Calculated properties

formula & space group & case & theory & remark & result & observed \\
\hline
orthorhombic Pb$_{2}$Sn$_{3}$Si$_{3}$ & #38 & under 1 GPa pressure & DFT (LDA) & - & volume per atom 28.8 A^3/atom & - \\
tetragonal K$_{4}$TeSe & #123 & - & DFT-PBEsol & - & shear modulus (VRH average) 7.70 GPa; VRH-averaged elastic modulus E 19.85 GPa; C$_{11}$ 25.52 GPa; C$_{12}$ 11.14 GPa; C$_{13}$ 9.98 GPa & - \\
rhombohedral Zn$_{3}$HgSe$_{2}$Te$_{2}$ & #160 & uniaxial strain ε = +2% along [1$\bar{1}$00] & PBEsol+D3 & - & strain-induced change in total energy 1.395 meV/atom; tension-positive uniaxial stress 0.899 GPa & - \\
monoclinic SiO$_{2}$ & #5 & uniaxial strain ε = +0.75% along [100] & DFT-PBEsol & - & lowest optical phonon frequency at Γ (imaginary shown as negative) 50.44 1/cm; mean clamped-ion dielectric constant 2.058; orientationally averaged refractive index in the long-wavelength limit 1.435 & unstrained SiO2 (phase not stated): electronic permittivity 2.3 (square of refractive index), refractive index 1.55 (mean index) \\
orthorhombic Mo$_{2}$TiWTe$_{8}$ & #25 & under 2 GPa pressure & r²SCAN+rVV10 & - & lattice parameter a 3.548 Å; lattice parameter b 13.55 Å; unit cell dimension c 6.177 Å; calculated density 8.077 g/cm^3; mean NN distance 2.716 Å; minimum first-shell distance around W 2.717 Å & - \\
CuCNSe & P63mc & - & r²SCAN+D3(BJ) & - & low-frequency dielectric constant 5.4 & - \\
monoclinic NbBiBa$_{2}$O$_{6}$ & #12 & uniaxial strain ε = +1.6% along [001] & DFT-HSE06 & - & calculated E$_{g}$ 3.03 eV & NbBiBa2O6 (double perovskite, R-3): band gap 2.8 eV (film, 300 K, UV-vis-NIR absorption) \\
YSn3Sb4 & Pm-3m & - & DFT-r2SCAN & - & heat of formation -0.25 eV/atom & - \\
tetragonal CdRhHf$_{4}$ & #123 & - & PET-MAD-S 1.6 (machine-learned potential) & - & volume per atom 20.1 A^3/atom & - \\
trigonal Ge$_{2}$IBr$_{3}$ & #164 & - & rVV10 & doubtful & hole effective mass m$_{h}$* harmonically averaged over directions 0.974 m0 & - \\
monoclinic C$_{2}$Br$_{4}$S$_{2}$ & #14 & - & HSE06+D3(BJ) & - & calculated smallest valence-to-conduction band gap at the same k-point 3.705 eV & - \\
WTi3CN & Amm2 & - & DFT-HSE06 & - & calculated E$_{g}$ 0.00 eV & - \\
tetragonal Cu$_{2}$AgNi & #119 & - & EAM (force field) & - & bulk modulus 112 GPa & - \\
rhombohedral Zn$_{3}$CaO$_{4}$ & #160 & - & rMGGAC & - & calculated E$_{g}$ 1.53 eV & - \\
tetragonal BiBaLi$_{2}$P & #107 & - & DFT-HSE06 & doubtful & calculated E$_{g}$ 0.22 eV & - \\
MgYRhCu & F-43m & - & DFT-PBEsol & - & volume per atom 17.5 A^3/atom & - \\
cubic Pt$_{3}$IrSi$_{8}$ & #221 & - & MS-B86bl & - & DOS near E$_{F}$ (about ±0.4 eV) 0.153 states/eV per atom & - \\
trigonal TaHf$_{2}$S$_{3}$Te$_{3}$ & #156 & - & r²SCAN+rVV10 & - & bulk modulus 33 GPa & - \\
monoclinic WMoSeS$_{3}$ & #8 & - & optB88-vdW & - & calculated E$_{g}$ 0.86 eV & - \\
B1 PbS & - & - & rVV10 & - & heat of formation -0.69 eV/atom & formation enthalpy -100.4 kJ/mol, or -0.5203 eV/atom (298 K) \\
tetragonal ZnMgTi$_{2}$La$_{4}$N$_{2}$ & #139 & - & DFT-PBEsol & - & DOS near E$_{F}$ (about ±0.2 eV) 0.962 states/eV per atom; near-E$_{F}$ spin polarization 13.98 %; shear modulus (VRH average) 42.30 GPa; VRH-averaged elastic modulus E 106.8 GPa; C$_{11}$ 95.19 GPa; C$_{12}$ 57.50 GPa & - \\
monoclinic Tl$_{2}$NaKI$_{4}$ & #10 & uniaxial strain ε = -1.5% along [100] & DFT-PBEsol & - & lowest optical phonon frequency at Γ (imaginary shown as negative) 20.13 1/cm; mean clamped-ion dielectric constant 4.399; orientationally averaged refractive index in the long-wavelength limit 2.097 & - \\
Fr2NbOF5 & I4mm & -1.5% uniaxial strain along [100] & DFT-PBEsol & without LO-TO splitting & ω$_{max}$(Γ) 869 1/cm & - \\
trigonal Ge$_{3}$Si$_{2}$C & #156 & +2.4% equibiaxial strain in (11$\bar{2}$0), other strain components zero & DFT (LDA) & - & DOS near E$_{F}$ (about ±0.2 eV) 0.098 states/eV per atom; strain-induced change in total energy 14.81 meV/atom; mean biaxial stress (tension positive) 5.224 GPa & - \\
monoclinic Pb$_{5}$SrTe$_{6}$ & #12 & under biaxial strain of +3% in the (010) plane & DFT-HSE06 & - & calculated smallest valence-to-conduction band gap at the same k-point 1.550 eV & - \\
cubic AuK$_{3}$CsCl$_{3}$ & #221 & under biaxial strain of +3% in the (111) plane & DFT-PBEsol & - & volume per atom 36.1 A^3/atom & - \\
rhombohedral BeRb$_{2}$Cs$_{2}$AsP & #160 & +2.25% equibiaxial strain in (0001), other strain components zero & DFT-HSE06 & - & calculated E$_{g}$ 1.31 eV & - \\
monoclinic Hf$_{3}$Mg$_{2}$GeO$_{10}$ & #8 & - & DFT-PBEsol & - & mean clamped-ion dielectric constant 3.880; orientationally averaged refractive index in the long-wavelength limit 1.970 & - \\
monoclinic Hg$_{2}$Cd$_{2}$Se$_{3}$Te & #6 & - & PET-MAD-S 1.6 (machine-learned potential) & - & volume per atom 30.8 A^3/atom & - \\
monoclinic MoOBr$_{2}$I$_{2}$ & #12 & - & r²SCAN+rVV10 & - & lowest optical phonon frequency at Γ (imaginary shown as negative) -96.01 1/cm & - \\
trigonal Te & #152 & uniaxial strain ε = +0.5% along [0001] & DFT-r2SCAN & without LO-TO splitting & ω$_{max}$(Γ) 143 1/cm & unstrained Te (P3221): highest zone-centre phonon 141 cm⁻¹ (Raman at room temperature) \\
triclinic Cd$_{2}$CaBa$_{7}$ & #1 & - & optB88-vdW & - & DOS near E$_{F}$ (about ±0.4 eV) 1.312 states/eV per atom & - \\